Simulation summary

At the r2SCAN level, V2CO [R-3m] shows a formation energy from the elements of -1.33 eV per atom. According to r2SCAN, LiHB2O4 [P21] has an average volume per atom of 7.0 Å³/atom. At the r2SCAN+U level, F6 Fe1 Na2 [P42/mnm] (remark: the magnetic order is undecided) shows a total magnetic moment per atom of 0.44 μB per atom. According to r2SCAN, B1 CrN has a maximum atomic magnetic moment μ_max of 2.31 μB and an abs(P(EF)) of 0.0 %. Experiment gives CrN (Fm-3m) an ordered moment of 2.4 μB (for Cr, in the orthorhombic phase below the Néel point, by neutron diffraction). At the r2SCAN level, Co4S5 [I-4] shows an average volume per atom of 18.3 Å³/atom. According to r2SCAN, Ag2 O3 Ti1 [Fddd] has a total magnetic moment per atom of 0.00 μB per atom. At the PBE level, C1 Sc3 Si1 [P4/mbm] shows an average volume per atom of 17.3 Å³/atom. At the HSE06 level, Ag1 Ga1 S2 [Pmc21] shows a calculated VBM–CBM gap of 1.94 eV. Measurements on Ag1 Ga1 S2 (I-42d) find a band gap of 2.73 eV. At the r2SCAN+rVV10 level, Gd1 S2 Tl1 [R-3m] shows a calculated lowest direct bandgap of 1.86 eV. At the r2SCAN level, Br3 Li2 Rb1 [Cmc21] shows a density ρ of 2.99 g/cm^3, an energy relative to competing phases of 19 meV per atom and a cohesive energy per atom of 3.13 eV per atom. At the r2SCAN+rVV10 level, Fe1 Mo1 O6 Pb2 [I4mm] shows a density ρ of 8.79 g/cm^3, an energy relative to competing phases of 43 meV per atom, a cohesive energy per atom of 5.14 eV per atom and a N(EF) of 0.20 per eV per atom. According to DD-r2SCANH with spin-orbit coupling, ordered CsHg0.5Zn0.5F3 [R-3m] has a calculated VBM–CBM gap of 5.70 eV. According to r2SCAN, As2 Mg1 Si1 [Pna21] has an average volume per atom of 23.5 Å³/atom. At the r2SCAN level, C2 Na2 [C2/m] shows a formation energy from the elements of 0.15 eV per atom. As measured, C2 Na2 (I41/acd) has a formation enthalpy of 17.16 kJ/mol (298 K). At the r2SCAN level, In1 Pd1 [P213] shows a calculated VBM–CBM gap of 0.00 eV. As measured, In1 Pd1 (B2, Pm-3m) has a band gap of 0 eV (a metal, no gap). According to HSE06, IrAsBr [P-3m1] has a calculated lowest direct bandgap of 2.35 eV. According to r2SCAN, Ta2Be3Sb [P63/mmc] has a total magnetic moment per atom of 0.00 μB per atom. At the r2SCAN level, Cr5 K1 Se4 Te4 [C2/m] shows a formation energy from the elements of -0.76 eV per atom. According to r2SCAN, C2 Na1 O6 Y1 [P222] has a total magnetic moment per atom of 0.00 μB per atom. At the r2SCAN+rVV10 level, I2 Sr2 Te1 [R-3m] shows a formation energy from the elements of -1.97 eV per atom. At the r2SCAN+rVV10 level, F2 Ge1 [P212121] shows a formation energy from the elements of -2.20 eV per atom. Experiment gives it a formation enthalpy of -157.35 kcal/mol (298 K). At the r2SCAN+rVV10 level, Cd1 Cl4 Tl2 [P4/mmm] shows a total magnetic moment per atom of 0.00 μB per atom. According to r2SCAN, F5 Na3 O1 Ti1 [P21] has a formation energy from the elements of -3.24 eV per atom. According to r2SCAN+rVV10, Fe1 O8 Re2 [C2/m] has a formation energy from the elements of -1.71 eV per atom.